Mg2O8Ru3 (C2/m); GGA-PBEsol (remark: without LO-TO splitting); highest phonon wavenumber at q = 0 (without LO–TO splitting) 737 cm⁻¹
Ge2PdZr (P4/nmm); MACE-MPA-0 (machine-learned potential) (remark: without LO-TO splitting); highest phonon wavenumber at q = 0 (without LO–TO splitting) 230 cm⁻¹
Ta5Ti3 (Im-3m); PET-OMat-S (machine-learned potential) (remark: without LO-TO splitting); highest phonon wavenumber at q = 0 (without LO–TO splitting) 203 cm⁻¹
C2SiTi (P63mc); PET-OMat-S (machine-learned potential) (remark: without LO-TO splitting); highest phonon wavenumber at q = 0 (without LO–TO splitting) 765 cm⁻¹
WMoO6 (P4/mmm); PET-OMAD-S (machine-learned potential) (remark: without LO-TO splitting); highest phonon wavenumber at q = 0 (without LO–TO splitting) 934 cm⁻¹
PPdSr (P63/mmc); MACE-MPA-0 (machine-learned potential) (remark: without LO-TO splitting); highest phonon wavenumber at q = 0 (without LO–TO splitting) 220 cm⁻¹
Be2HgSeTe2 (C222); GGA-PBEsol (remark: without LO-TO splitting); highest phonon wavenumber at q = 0 (without LO–TO splitting) 464 cm⁻¹
Mn6Al5Ge (Cmmm); PET-OMat-S (machine-learned potential) (remark: without LO-TO splitting); highest phonon wavenumber at q = 0 (without LO–TO splitting) 372 cm⁻¹
ZrAs2O6F2 (P-3m1); SevenNet-0+D3(BJ) (machine-learned potential) (remark: without LO-TO splitting); highest phonon wavenumber at q = 0 (without LO–TO splitting) 971 cm⁻¹
AlPt5 (P4/mmm); GGA-PBEsol (remark: without LO-TO splitting); highest phonon wavenumber at q = 0 (without LO–TO splitting) 350 cm⁻¹
NiVO4 (Imma); CHGNet 0.3.0 (machine-learned potential) (remark: without LO-TO splitting); highest phonon wavenumber at q = 0 (without LO–TO splitting) 701 cm⁻¹
Au4Ba3CdLi3 (Cm); PET-MAD-S 1.6 (machine-learned potential) (remark: without LO-TO splitting); highest phonon wavenumber at q = 0 (without LO–TO splitting) 328 cm⁻¹
AgAl3As2Se2 (P-4m2); PET-OMat-S (machine-learned potential) (remark: without LO-TO splitting); highest phonon wavenumber at q = 0 (without LO–TO splitting) 384 cm⁻¹
FeHfPtSi2 (I-4m2); PET-OMat-S (machine-learned potential) (remark: without LO-TO splitting); highest phonon wavenumber at q = 0 (without LO–TO splitting) 543 cm⁻¹
Ag5Lu (C2/m); SevenNet-0 (machine-learned potential) (remark: without LO-TO splitting); highest phonon wavenumber at q = 0 (without LO–TO splitting) 137 cm⁻¹
BaBiNaO6Ti (F-43m); GGA-PBEsol (remark: without LO-TO splitting); highest phonon wavenumber at q = 0 (without LO–TO splitting) 763 cm⁻¹
Mg5Sn3 (P4/mmm); PET-OMat-S (machine-learned potential) (remark: without LO-TO splitting); highest phonon wavenumber at q = 0 (without LO–TO splitting) 204 cm⁻¹
Ga2U (P6/mmm); PET-OMat-S (machine-learned potential) (remark: doubtful: the cell's symmetry or starting geometry may have kept it from a lower structure; without LO-TO splitting); highest phonon wavenumber at q = 0 (without LO–TO splitting) 167 cm⁻¹
GeHfLiRh (F-43m); HSE (remark: without LO-TO splitting); highest phonon wavenumber at q = 0 (without LO–TO splitting) 414 cm⁻¹
urea (CH4N2O), pressure: 6 GPa; r²SCAN+D3(BJ) (remark: without LO-TO splitting); highest phonon wavenumber at q = 0 (without LO–TO splitting) 3602 cm⁻¹ [experiment: CH4N2O (P-421m): highest zone-centre phonon 3453 cm⁻¹ (film, FTIR transmission)]
CuLa2Li5Y4 (I4/mmm); SevenNet-l3i5 (machine-learned potential) (remark: without LO-TO splitting); highest phonon wavenumber at q = 0 (without LO–TO splitting) 277 cm⁻¹
ordered Zn0.2Hg0.8Se0.4Te0.6 (I-4m2); GGA-PBEsol (remark: without LO-TO splitting); highest phonon wavenumber at q = 0 (without LO–TO splitting) 180 cm⁻¹
FeCu7 (I4/mmm); EAM (force field) (remark: without LO-TO splitting); highest phonon wavenumber at q = 0 (without LO–TO splitting) 277 cm⁻¹
ordered InGaTe1.5Se1.5 (Cm); PET-OMat-S+D3(BJ) (machine-learned potential) (remark: without LO-TO splitting); highest phonon wavenumber at q = 0 (without LO–TO splitting) 244 cm⁻¹